{"formula": "Ga₅InAs₆", "sg": "P3m1, No. 156", "xc": "rev-vdW-DF2", "volume [Å³/atom]": 24}
{"formula": "B2 TaW", "xc": "LDA", "volume [Å³/atom]": 16}
{"formula": "ordered Ga₀.₆In₀.₄P₀.₂As₀.₈", "sg": "R3m, No. 160", "xc": "PBE+D3(BJ)", "remark": "doubtful: the cell isn't fully relaxed", "volume [Å³/atom]": 25}
{"formula": "SnCdS₂", "sg": "P4/mmm, No. 123", "xc": "r2SCAN+rVV10", "volume [Å³/atom]": 22}
{"formula": "ordered Ta₀.₂₅Nb₀.₇₅Se₂", "sg": "P2/m, No. 10", "case": "+1.5% biaxial strain in the (100) plane", "xc": "SevenNet-l3i5 (machine-learned potential)", "volume [Å³/atom]": 23}
{"formula": "CuAl₃", "sg": "P4/mmm, No. 123", "xc": "r2SCAN", "volume [Å³/atom]": 15}
{"formula": "CsGaF₄", "sg": "I4̄m2, No. 119", "xc": "PBEsol", "volume [Å³/atom]": 20}
{"formula": "boron arsenide", "sg": "P6̄m2, No. 187", "observed": "BAs (F-43m): volume 13.63 Å³/atom (diffraction)", "xc": "GFN1-xTB (tight binding)", "volume [Å³/atom]": 17}
{"formula": "MgCd₂Se₃", "sg": "P2₁, No. 4", "case": "+1% uniaxial strain along [010]", "xc": "r2SCAN", "volume [Å³/atom]": 28}
{"formula": "beta-gallium(II) sulfide", "case": "started as P63/mmc", "observed": "volume 21.57 Å³/atom (diffraction)", "xc": "r2SCAN+rVV10", "volume [Å³/atom]": 22}
{"formula": "CoCu₃", "sg": "Cmmm, No. 65", "xc": "PBEsol", "volume [Å³/atom]": 11}
{"formula": "ordered Zn₂Sn₀.₅Si₀.₅O₄", "sg": "P2/m, No. 10", "xc": "MACE-MPA-0 (machine-learned potential)", "volume [Å³/atom]": 11}
{"formula": "ordered Ge₀.₁₂₅Si₀.₈₇₅", "sg": "I4̄2m, No. 121", "xc": "PET-MAD-S 1.6 (machine-learned potential)", "volume [Å³/atom]": 20}
{"formula": "Ta₄GeC₃", "sg": "P4̄3m, No. 215", "case": "+1.5% uniaxial strain along [001]", "xc": "vdW-DF", "volume [Å³/atom]": 17}
{"formula": "hexagonal chromium disilicide", "case": "-1.5% biaxial strain in the (0001) plane", "observed": "unstrained CrSi2 (P6422): volume 12.02 Å³/atom (diffraction)", "xc": "LDA", "volume [Å³/atom]": 11}
{"formula": "marcasite FeTe2", "sg": "Pnnm", "observed": "volume 21.44 Å³/atom (diffraction)", "xc": "PBEsol", "volume [Å³/atom]": 20}
{"formula": "Fe₃Co₄", "sg": "R3̄m, No. 166", "case": "+2.4% uniaxial strain along [11-20]", "xc": "SevenNet-0 (machine-learned potential)", "volume [Å³/atom]": 11}
{"formula": "Ag₂HgSiO₄", "sg": "Pc, No. 7", "case": "+0.8% uniaxial strain along [010]", "xc": "PBEsol", "volume [Å³/atom]": 14}
{"formula": "tr3-calcium disilicide", "case": "-2.4% biaxial strain in the (0001) plane", "observed": "unstrained CaSi2 (P-3m1): volume 22.25 Å³/atom (diffraction)", "xc": "PET-OMat-S (machine-learned potential)", "volume [Å³/atom]": 22}
{"formula": "ScGaO3", "sg": "R32", "case": "-2.4% biaxial strain in the (0001) plane", "xc": "SevenNet-l3i5 (machine-learned potential)", "volume [Å³/atom]": 11}
{"formula": "1T-hafnium diselenide", "xc": "optB86b-vdW", "volume [Å³/atom]": 25}
{"formula": "GeSc₂Se₂Te₂", "sg": "I4̄m2, No. 119", "xc": "WC", "volume [Å³/atom]": 26}
{"formula": "PbBi2S2Te2", "sg": "R3m", "xc": "LDA", "volume [Å³/atom]": 28}
{"formula": "hexagonal tungsten mononitride", "sg": "P6̄m2, No. 187", "observed": "volume 10.23 Å³/atom (diffraction)", "xc": "PET-OMat-S (machine-learned potential)", "volume [Å³/atom]": 10}